Computed values

## Hf$_{2}$Mn (space group I4/mmm)
AM05 results
volume: 17 Å^3/atom

## Hg$_{3}$S$_{2}$Te (space group Cc), P1 order
r2SCAN results
volume: 29 Å^3/atom

## CdAu$_{5}$P (space group P4/mmm)
PET-OMat-S (machine-learned potential) results
volume: 19 Å^3/atom

## Fe$_{3}$Sn$_{2}$ (space group R$\bar{3}$m), at 6 GPa
SevenNet-l3i5 (machine-learned potential) results
volume: 15 Å^3/atom

## Ta4ReSe10 (space group Cm)
r2SCAN+D3(BJ) results
volume: 22 Å^3/atom

## ZrCo$_{6}$P$_{4}$ (space group P$\bar{6}$m2), -1.2% biaxial strain in the (10-10) plane
PBEsol results
volume: 11 Å^3/atom

## In$_{2}$CAt$_{2}$ (space group P$\bar{3}$m1)
rev-vdW-DF2 results
volume: 27 Å^3/atom

## MgNi$_{2}$Te$_{3}$ (space group P6$_{3}$22), -1.6% biaxial strain in the (0001) plane
r2SCAN results
volume: 21 Å^3/atom

## FeAg$_{3}$F$_{7}$ (space group Cmmm)
PBEsol results
volume: 14 Å^3/atom

## MgSnF$_{6}$ (space group Fm$\bar{3}$m)
r2SCAN results
volume: 15 Å^3/atom

## Nb$_{4}$Ga$_{4}$BiSb$_{3}$ (space group I4mm)
PET-OMat-S (machine-learned potential) results
volume: 20 Å^3/atom

## V3NiCo4Si4 (space group Pm)
PET-OMat-S (machine-learned potential) results
volume: 12 Å^3/atom

## Pd$_{2}$BiTe (space group P$\bar{6}$m2), +2.4% uniaxial strain along [1-100]
MACE-MPA-0 (machine-learned potential) results
volume: 23 Å^3/atom

## TiCr$_{2}$AlC$_{2}$ (space group P6$_{3}$/mmc)
PET-OMat-S (machine-learned potential) results
volume: 11 Å^3/atom

## TlI-type SnS, +1% biaxial strain in the (010) plane
MACE-MPA-0 (machine-learned potential) results
volume: 26 Å^3/atom
measured: unstrained SnS (Pnma): volume = 24.31 Å³/atom (diffraction)

## YNi$_{2}$Ga (space group P6$_{3}$/mmc), -3% biaxial strain in the (0001) plane
PET-OMat-S (machine-learned potential) results
volume: 16 Å^3/atom

## NiCuAl (space group Imma)
HSEsol results
volume: 12 Å^3/atom

## WAlO$_{4}$ (space group I4$_{1}$/a)
PBEsol results
volume: 10 Å^3/atom
measured: WAlO4 (C2/m): volume = 9.78 Å³/atom (diffraction)

## Rb2SnSb2 (space group Ibam)
BEEF-vdW results
volume: 46 Å^3/atom

## CrMnO$_{2}$F$_{2}$ (space group Cmmm)
rVV10 results
volume: 11 Å^3/atom

## LaAu$_{5}$ (space group P6/mmm)
r2SCAN results
volume: 21 Å^3/atom

## Ca$_{3}$ScNSb$_{2}$ (space group Immm), -0.5% uniaxial strain along [010]
BEEF-vdW results
volume: 25 Å^3/atom

## Ta$_{2}$Ni$_{7}$ (space group C2/m)
PBEsol results
volume: 12 Å^3/atom

## Ru$_{6}$CoNi$_{3}$ (space group P4mm), -1.2% biaxial strain in the (001) plane
PBEsol results
volume: 12 Å^3/atom

## ZrVN$_{2}$ (space group P3m1), +2% biaxial strain in the (0001) plane
r2SCAN results
volume: 11 Å^3/atom

## ZrCr$_{2}$MnO$_{8}$ (space group Cm)
PBEsol results
volume: 12 Å^3/atom

## V$_{2}$CoGa (space group Immm)
PBEsol results
volume: 12 Å^3/atom

## NbTa$_{2}$W$_{8}$ (space group C2/m)
PBEsol results
volume: 16 Å^3/atom

## C54 TiGe$_{2}$, +1% biaxial strain in the (010) plane
rVV10+SOC results
volume: 17 Å^3/atom
measured: unstrained TiGe2 (Fddd): volume = 15.97 Å³/atom (diffraction)

## Sb$_{4}$N$_{6}$O (space group Pnnm)
HSE06 results
volume: 21 Å^3/atom

## Li$_{2}$InNiF$_{8}$ (space group Cmmm), at 9 GPa
PBEsol results
volume: 10 Å^3/atom

## Bi5As4Te (space group Immm), at 2 GPa
PBEsol results
volume: 27 Å^3/atom